TbRu2Ge2 (I4/mmm): calculated and measured properties

Volume: lab: 17.60 Å³/atom (diffraction) | calculated: DFT (r2SCAN) 17.64 Å³/atom; DFT (PBE) 18 Å³/atom